DFT results

compound, space group, system, functional, remark, result, observed
Nb2CrN3, Immm, external pressure of 3 GPa, PBEsol, -, length of lattice vector a 3.034 Å; lattice parameter b 4.275 Å; c lattice constant 9.067 Å; calculated density 7.902 g/cc; nearest-neighbor distance averaged over all atoms 2.093 Å; Cr-site bond length averaged over the 6 nearest neighbours 2.075 Å, -
Ni4Cd3Si3, Pm, -, PBEsol, doubtful, length of lattice vector a 5.468 Å, -
Sn6SiO8, P63mc, -, PBE, -, length of lattice vector a 7.412 Å; c lattice constant 12.05 Å; calculated density 5.029 g/cc; nearest-neighbor distance averaged over all atoms 1.957 Å, "a = 7.374, c = 11.96 Å (diffraction)"
Hf3BC2, I4/mmm, external pressure of 16 GPa, PBE, -, length of lattice vector a 3.257 Å; c lattice constant 13.78 Å; calculated density 12.96 g/cc; nearest-neighbor distance averaged over all atoms 2.262 Å; smallest first-neighbour distance of boron 2.303 Å; maximum first-shell bond length around boron 2.336 Å, -
BaFeGe, Pnma, -, PBE, -, length of lattice vector a 6.105 Å; lattice parameter b 4.262 Å; c lattice constant 12.32 Å, -
SiC3, R3m, "biaxial ε_∥ = +1.5%, (0001) plane", PBEsol, -, length of lattice vector a 2.863 Å; c lattice constant 13.99 Å; calculated density 3.217 g/cc; nearest-neighbor distance averaged over all atoms 1.651 Å; smallest first-neighbour distance of silicon 1.804 Å; maximum first-shell bond length around silicon 1.888 Å, -
ordered In0.5Ga0.5P0.5Sb0.5, R3m, -2.4% [0001] uniaxial strain, PBE, -, length of lattice vector a 4.313 Å; c lattice constant 20.93 Å; calculated density 4.982 g/cc; nearest-neighbor distance averaged over all atoms 2.576 Å; smallest first-neighbour distance of gallium 2.562 Å; maximum first-shell bond length around gallium 2.656 Å, -
CdHg5Te6, C2, -, LDA, -, length of lattice vector a 7.673 Å; lattice parameter b 4.440 Å; c lattice constant 20.19 Å; calculated density 9.082 g/cc; nearest-neighbor distance averaged over all atoms 2.718 Å; β (conventional cell) 91.02 degrees, -
rock-salt ZrC, Fm-3m, -, PBE, -, length of lattice vector a 4.711 Å; calculated density 6.560 g/cc; nearest-neighbor distance averaged over all atoms 2.355 Å; smallest first-neighbour distance of carbon 2.355 Å; maximum first-shell bond length around carbon 2.355 Å, "a = 4.69 Å (face-centred cubic), density = 6.63 g/cm³ (298 K)"
IrPt7, Cmmm, "biaxial ε_∥ = -0.5%, (001) plane", PBEsol, -, length of lattice vector a 5.504 Å; lattice parameter b 10.99 Å; c lattice constant 3.931 Å; calculated density 21.76 g/cc; nearest-neighbor distance averaged over all atoms 2.728 Å; smallest first-neighbour distance of platinum 2.720 Å, -
rutile TiO2, P42/mnm, "biaxial ε_∥ = +0.75%, (001) plane", PBEsol, -, length of lattice vector a 4.633 Å; c lattice constant 2.933 Å; calculated density 4.214 g/cc; nearest-neighbor distance averaged over all atoms 1.946 Å; smallest first-neighbour distance of oxygen 1.946 Å; maximum first-shell bond length around oxygen 1.996 Å, "unstrained TiO2 (rutile type, P42/mnm): a = 4.6, c = 2.94 Å; unstrained TiO2 (rutile, P42/mnm): density = 4.2 g/cm³ (specific gravity)"
LiZrZn2, Fm-3m, external pressure of 2 GPa, r2SCAN, -, length of lattice vector a 6.344 Å; calculated density 5.957 g/cc; nearest-neighbor distance averaged over all atoms 2.747 Å; Zn-site bond length averaged over the 8 nearest neighbours 2.747 Å, -
MgZn7S6Se2, P3m1, +3% biaxial strain in the (0001) plane, r2SCAN, -, length of lattice vector a 3.997 Å; c lattice constant 24.92 Å; calculated density 4.009 g/cc; nearest-neighbor distance averaged over all atoms 2.372 Å; smallest first-neighbour distance of zinc 2.334 Å; maximum first-shell bond length around zinc 2.459 Å, -
ordered Sc0.5Ga0.5N, R-3m, "biaxial ε_∥ = +1%, (0001) plane", PBEsol, -, length of lattice vector a 3.136 Å; c lattice constant 14.68 Å; calculated density 5.684 g/cc; nearest-neighbor distance averaged over all atoms 2.174 Å; smallest first-neighbour distance of scandium 2.209 Å; maximum first-shell bond length around scandium 2.209 Å, -
bridgmanite (MgSiO3), Pnma, -, PBEsol, -, length of lattice vector a 4.944 Å; lattice parameter b 6.917 Å; c lattice constant 4.789 Å; calculated density 4.072 g/cc; nearest-neighbor distance averaged over all atoms 1.839 Å; smallest first-neighbour distance of silicon 1.789 Å, "a = 4.929, b = 6.897, c = 4.775 Å (diffraction, on the paper's own axes), density = 4.098 g/cm³ (distorted perovskite)"
Au9InSn2, P2, "biaxial ε_∥ = +2.4%, (001) plane", r2SCAN, -, length of lattice vector a 5.858 Å; lattice parameter b 5.312 Å; c lattice constant 7.396 Å; calculated density 15.43 g/cc; nearest-neighbor distance averaged over all atoms 2.890 Å; smallest first-neighbour distance of indium 2.908 Å, -
AuNiPdSn, P3m1, -, PBEsol, -, length of lattice vector a 3.096 Å; c lattice constant 7.974 Å; calculated density 12.06 g/cc; nearest-neighbor distance averaged over all atoms 2.593 Å, -
LiZn4PBi2, P4/mmm, external pressure of 3 GPa, PBEsol, -, length of lattice vector a 4.141 Å; c lattice constant 11.42 Å; calculated density 6.083 g/cc; nearest-neighbor distance averaged over all atoms 2.535 Å; smallest first-neighbour distance of zinc 2.499 Å; maximum first-shell bond length around zinc 2.928 Å, -
gamma-CuBr, F-43m, "biaxial ε_∥ = -1%, (111) plane", PBE, -, length of lattice vector a 5.700 Å; calculated density 5.146 g/cc; nearest-neighbor distance averaged over all atoms 2.464 Å; smallest first-neighbour distance of copper 2.464 Å; maximum first-shell bond length around copper 2.470 Å, "unstrained CuBr (cubic, F-43m): a = 5.68 Å; unstrained CuBr (zincblende, F-43m): density = 5.169 g/cm³ (single crystal, 300 K, X-ray density)"
Ba2La2Mn4O11, Cmmm, -, PBE+U, -, length of lattice vector a 8.266 Å; lattice parameter b 15.72 Å; c lattice constant 3.904 Å, "a = 8.19, b = 15.47, c = 3.86 Å (neutron powder diffraction, on the paper's own axes)"
cubic perovskite BaPaO3, -, -, PBEsol, -, length of lattice vector a 4.440 Å; calculated density 7.896 g/cc; nearest-neighbor distance averaged over all atoms 2.404 Å, a = 4.45 Å (cubic perovskite)
Mn3SnC, Pm-3m, -, PBEsol, -, length of lattice vector a 3.850 Å; calculated density 8.600 g/cc; nearest-neighbor distance averaged over all atoms 2.084 Å, "a = 3.989 Å (cubic antiperovskite, powder, 300 K, x-ray diffraction)"
ordered Sn0.25Ge0.25Si0.5O2, Pm, "biaxial ε_∥ = +2%, (010) plane", PBE, -, length of lattice vector a 4.504 Å; lattice parameter b 2.860 Å; c lattice constant 9.165 Å; calculated density 5.282 g/cc; nearest-neighbor distance averaged over all atoms 1.876 Å; smallest first-neighbour distance of oxygen 1.824 Å, -
ordered W0.5Mo0.5O3, P21, -3% [010] uniaxial strain, PBEsol, -, length of lattice vector a 3.910 Å; lattice parameter b 7.362 Å; calculated density 5.748 g/cc; nearest-neighbor distance averaged over all atoms 1.777 Å, -